Task: estimate the r²SCAN result for ZrSiC2 (R3m).
Answer: calculated max. energy gap near EF 1.273 eV and calculated electronic gap between occupied and empty levels 1.273 eV

Task: estimate the GGA-PBE result for La2AuZn (P4/mmm).
Answer: ΘD (elastic) 177.4 K

Task: estimate the r²SCAN+rVV10 result for an AuCu3-type YIn3(111) slab (5.3 Å thick layer).
Answer: E_vac − EF 3.60 eV

Q: What does GGA-PBE give for a nanosheet of WSSe (R3m) (1L nanosheet) (remark: doubtful)?
A: The ionization potential is 4.99 eV.

Q: What does RPBE give for a (110) film of InP (about 8 Å thick, with Sb for the outermost P)?
A: The calculated energy band gap is 0.60 eV.

Task: estimate the PBE+D3(BJ) result for neutral selenium on the sulfur site in WMoS2Se2 (P-6m2) (supercell size: 24 atoms).
Answer: mean outward relaxation of the nearest neighbours around the defect 0.025 angstrom and largest displacement of a host atom 0.026 angstrom

Q: What does PBE+D3(BJ) give for a neutral In vacancy (next to 2 As and 2 P) in In4PAs2Sb (Pmm2) (32-atom cell) (remark: doubtful: the moment doesn't fit the electron count, so bands are partly filled on this k-mesh)?
A: The net spin magnetisation per cell is 0.733 μB and the largest atomic spin magnetic moment is 0.027 μB.

Task: estimate the GGA-PBE result for a neutral missing indium atom in Cu2InAlO4 (P-3m1) (supercell size: 32 atoms).
Answer: largest atomic spin magnetic moment 0.272 μB

Q: What does GGA-PBEsol give for a zinc-blende cadmium monosulfide(110) slab (F-43m) (12.5 Å thick layer)?
A: The electron affinity is 4.51 eV.
In the lab, CdS (P63mc) shows an electron affinity of 4.8 eV (single crystal, photoemission).

Q: What does GGA-PBE give for a rutile-type silicon(IV) oxide(110) slab (6.0 Å thick layer)?
A: The specific surface energy is 0.76 J/m².
As measured, SiO2 (amorphous) has a mean surface energy of 0.259 J/m² (296 K, heat of solution).

Task: estimate the GGA-PBE result for FeB-type titanium monosilicide.
Answer: average volume per atom 14.9 Å³/atom

Task: estimate the GGA-PBEsol result for a tantalum-on-zirconium substitution in ZrWAlC (P-6m2) (1-in-8 replacement).
Answer: density of states within about 0.4 eV of the Fermi energy 0.479 states/eV per atom

Task: estimate the GGA-PBEsol result for RbKHgO2 (Cmcm).
Answer: mean bond length at the Rb site for 5-fold coordination 2.844 angstrom

Task: estimate the GGA-PBEsol result for the (11-20) surface of wurtzite GaP (P63mc) (5.8 Å film) (remark: doubtful: it includes the strain energy of another functional's geometry).
Answer: specific surface energy 0.82 J/m²
Measurements on GaP (F-43m) find a surface energy of 2 J/m² (single crystal, (111) face, indentation bend fracture).

Task: estimate the GGA-PBEsol result for a (001) surface slab of PdAl (≈7 Å thick, Al → Ge substitution at the outermost Al sites).
Answer: density of states within about 0.2 eV of the Fermi energy 0.332 states/eV per atom

Q: What does GGA-PBEsol give for Mn substituting for Ti (next to 5 N) in TiNbCN (P-6m2) (16.7% Mn) (remark: doubtful)?
A: The net spin magnetisation per cell is 3.004 μB.

Task: estimate the GGA-PBE result for a HfTi2N3(10-10) slab (P-3m1) (10.7 Å thick layer).
Answer: E_vac − EF 4.06 eV

Q: What does GGA-PBE give for neutral aluminum on the ruthenium site in RuAl2 (I4/mmm) (27-atom supercell, Al-rich conditions) (remark: doubtful: it includes the strain energy of another functional's geometry)?
A: The formation energy is 0.72 eV.

Task: estimate the GGA-PBEsol result for a neutral missing boron atom in europium hexaboride (Pm-3m) (supercell size: 28 atoms).
Answer: net spin magnetisation per cell 26.51 μB and largest atomic spin magnetic moment 6.596 μB

Q: What does GGA-PBEsol give for a nanosheet of Bi6SeS2Te6?
A: The calculated energy band gap is 0.86 eV.

Task: estimate the GGA-PBEsol result for a rock-salt tin antimonide(110) slab (12.9 Å thick layer).
Answer: E_vac − EF 4.38 eV

Q: What does rVV10 give for 3R-niobium(IV) sulfide (R3m)?
A: The ΔEf is -1.17 eV atom⁻¹.
Experimentally, NbS2 (phase not stated) has a formation enthalpy of -356 kJ/mol (298.15 K).

Task: estimate the GGA-PBEsol result for the (11-20) surface of Ni2PAs (P-6m2) (5.2 Å film).
Answer: E_vac − EF 4.98 eV

Task: estimate the HSE06@PBE result for a (111) surface slab of calcium dichloride (≈8 Å thick, Cl → I substitution at the outermost Cl sites).
Answer: calculated energy band gap 5.59 eV